| crystal | space group | system | theory | remark | result | experiment |
|---|---|---|---|---|---|---|
| Ti3TeO5 | #157 | - | HSE06+D3 | - | calculated bandgap energy 2.55 eV | - |
| AsSeBr | #156 | - | DFT-LDA | - | average electron effective mass 0.40 m0 | - |
| LiO2Cl | #63 | at 1 GPa | rev-vdW-DF2 | - | calculated bandgap energy 1.94 eV | - |
| TlSbF4 | C2 | on the lattice of TlAsF4 | GGA-PBEsol | without LO-TO splitting | highest phonon wavenumber at q = 0 (without LO–TO splitting) 479 cm⁻¹ | - |
| SrPdZn2In | Imm2 | - | DFT-LDA | doubtful: it includes the strain energy of another functional's geometry | formation energy per atom -0.40 eV per atom | - |
| YMoO3 | #62 | +1.2% uniaxial strain along [001] | GGA-PBEsol | not the ground state | N(E) within ~0.4 eV of EF 0.503 states/eV per atom; spin polarization near the Fermi level 26.72 %; maximum atom-resolved spin moment 0.461 μB | - |
| CrRh4 | #139 | - | DFT-LDA | - | mean atomic volume 12.8 Å³ per atom | - |
| InPO2S2 | #1 | - | r²SCAN | - | formation energy per atom -1.31 eV per atom | - |
| Zr2Pd2Ag2InAl | P-4m2 | - | optB88-vdW | - | calculated bandgap energy 0.00 eV | - |
| HfZr3N | #221 | - | GGA-PBEsol | - | polarization-averaged intraband plasma energy 4.554 eV; mean ρ0 × λ over crystal directions 10.08 10⁻¹⁶ Ω m²; Poisson's ratio from the Hill-averaged bulk and shear moduli 0.269; speed of sound (longitudinal, polycrystalline) 5.471 km s⁻¹; isotropic aggregate VS 3.076 km s⁻¹; θD^el 387.2 K | - |
| CrB-type HfAl | #63 | - | DFT-LDA | - | N(E) within ~0.2 eV of EF 0.597 states/eV per atom; mean magnitude of the group velocity on the Fermi surface 4.616 10⁵ m/s | - |
| AlIn3S2Se4 | Cm | - | GGA-PBEsol | - | VRH shear modulus G 8.31 GPa; Young's modulus (Voigt–Reuss–Hill average) 21.86 GPa; Poisson's ratio from the Hill-averaged bulk and shear moduli 0.315; speed of sound (longitudinal, polycrystalline) 2.788 km s⁻¹; isotropic aggregate VS 1.448 km s⁻¹ | - |
| inverse Heusler Mn2CoSi | - | - | HSE | - | N(E) within ~0.2 eV of EF 0.130 states/eV per atom; spin polarization near the Fermi level 99.32 %; maximum atom-resolved spin moment 3.946 μB | - |
| rock-salt scandium monosulfide | - | +1.2% uniaxial strain along [110] | TPSS | - | calculated bandgap energy 0.00 eV | unstrained ScS (Fm-3m): band gap = 0 eV (metallic, no gap) |
| silica (SiO2) | #14 | -2.4% biaxial strain in the (001) plane | HISS | - | calculated bandgap energy 8.67 eV | unstrained SiO2 (phase not stated): band gap = 9.0 eV (indirect) |
| LiFeCl6 | #2 | - | r²SCAN | doubtful | average electron effective mass 1.50 m0 | - |